La₃ScGe₃ (lanthanum scandium germanide) (R3c) / r2SCAN / mean atomic volume: 27.2 Å3/atom
ZrTiW₂Mo₂O₁₄ (P-1), NM calculation / r²SCAN+rVV10 / mean atomic volume: 11.6 Å3/atom
Co-Ni-Zn compound CoNi₂Zn (Fm-3m) / r2SCAN / ΔHf: -0.05 eV per atom
CaPtH₆ (calcium platinum hydride) (F-43m) / r2SCAN / mean ΔE for complete H₂ loss: 0.62 eV per molecule / relative mass loss Δm/m0 on full H₂ removal: 2.51 %
Mg₂CrO₄ (magnesium chromium oxide) (Pbcm) / r2SCAN / mean atomic volume: 10.1 Å3/atom
Hf2Co3Al (P-3m1) / r2SCAN / theoretical density: 10.80 g/cm³ / signed distance to the hull of all other phases (positive above): 19 meV atom⁻¹ / E_coh: 5.57 eV per atom / DOS at the Fermi level: 0.29 per eV per atom
LiAgSn₂F₁₀·2H₂O (P1) / r2SCAN / B0: 20 GPa
bismuth tetratitanate (C2/c) / r²SCAN+U+rVV10 / mean atomic volume: 12.2 Å3/atom [observed: volume 12.19 Å³/atom (diffraction)]
Mg2FeAlMo2O8 (Pmma) / r²SCAN+U / net magnetic moment μ: 0.00 Bohr magnetons per atom
Cs₂K₂LiInSn₃ (P1) / r2SCAN / mean atomic volume: 42.2 Å3/atom
Ni₂Rh₂O₅ (nickel rhodium oxide) (C2/c) / r²SCAN+U / maximum local magnetic moment: 1.62 μB / volume magnetization μ0M: 0.00 T / energy change from FM to the most stable non-FM ordering: -45 meV per magnetic atom
Zr3NbFe8 (P-4m2), double counting: fixed, bands: r2scan, kelvin: 600 / r²SCAN+DMFT at 600 K with a fixed double counting, paramagnetic / charge gap of the paramagnetic DMFT solution: 0.0 eV / largest DMFT instantaneous on-site magnetic moment (z component): 1.97 μB
TlPb₂BiO₄ (thallium lead bismuth oxide) (Pmn2₁), light: 405, lifetime: 1, gap: HSE06, bands: semilocal / AMSET (on r²SCAN's bands) / electron mobility in the cell: 47.6 cm² V⁻¹ s⁻¹ / μp in the cell: 3.7 cm² V⁻¹ s⁻¹
Mn₆RhSi (manganese rhodium silicide) (Fm-3m) / r2SCAN / G: 71 GPa / modulus of elasticity: 153 GPa
WMo2N (C2/m) / r2SCAN / ΔHf: -0.22 eV per atom
Cu3IrO5 (P2/m) / r2SCAN / theoretical density: 7.87 g/cm³ / signed distance to the hull of all other phases (positive above): 50 meV atom⁻¹ / E_coh: 4.45 eV per atom / DOS at the Fermi level: 0.18 per eV per atom
Cr₂Mo₂Te₅ (chromium molybdenum telluride) (P-1) / r²SCAN+rVV10 / mean atomic volume: 24.6 Å3/atom
Ni4Bi2S (P-1) / r²SCAN+rVV10 / theoretical density: 9.46 g/cm³ / signed distance to the hull of all other phases (positive above): 61 meV atom⁻¹ / E_coh: 4.09 eV per atom / DOS at the Fermi level: 0.66 per eV per atom
Ag₂HgZnCl₄ (silver mercury zinc chloride) (I-42m) / DD-r²SCANH with spin-orbit coupling / smallest vertical gap relative to the band gap Eg, both from DD-r2SCANH: 1.00 eV
InSnBSe₅ (P-1) / r²SCAN+rVV10 / mean atomic volume: 26.4 Å3/atom
Gd₃CuO₆ (gadolinium copper oxide) (P-1) / r²SCAN+U / theoretical density: 7.84 g/cm³ / signed distance to the hull of all other phases (positive above): 27 meV atom⁻¹
Mn3Rh3Si2B (P-62m) / r2SCAN / net magnetic moment μ: 1.41 Bohr magnetons per atom
MnAuNbS₄ (manganese gold niobium sulfide) (P4/nmm) / r²SCAN+rVV10 / calculated E_gap: 0.00 eV
Ge3Se7 (C2) / r²SCAN+rVV10 / theoretical density: 4.67 g/cm³ / signed distance to the hull of all other phases (positive above): 9 meV atom⁻¹ / E_coh: 3.37 eV per atom [observed: Ge0.30Se0.70 (alloy, amorphous): density 4.34 g/cm³]
Mn₂Au₂O₅ (manganese gold oxide) (P2₁/m) / r²SCAN+U / mean atomic volume: 12.3 Å3/atom
Cr3Ni3Pd (Cmcm) / r2SCAN / theoretical density: 8.48 g/cm³ / DOS at the Fermi level: 0.76 per eV per atom
Ag2InAlTe4 (I-4), light: sun, lifetime: 1, gap: HSE06, bands: semilocal / AMSET (on r²SCAN's bands) / electron mobility in the cell: 785.9 cm² V⁻¹ s⁻¹ / μp in the cell: 76.0 cm² V⁻¹ s⁻¹
Er-Mo compound ErMo₃ (P4/nmm) / r2SCAN / theoretical density: 10.09 g/cm³ / signed distance to the hull of all other phases (positive above): 77 meV atom⁻¹ / DOS at the Fermi level: 0.85 per eV per atom
BaCd₂(AsO₄)₂ (R-3) / HSE06 / calculated Eg (direct): 3.80 eV
Ca-Ti-Ag compound CaTi₅Ag (P6/mmm) / r2SCAN / calculated E_gap: 0.00 eV
BeCN₂ (P6₃cm) / HSE06 / calculated Eg (direct): 3.50 eV
Ag₂GaAlO₄ (silver gallium aluminum oxide) (P-3m1) / r2SCAN / net magnetic moment μ: 0.00 Bohr magnetons per atom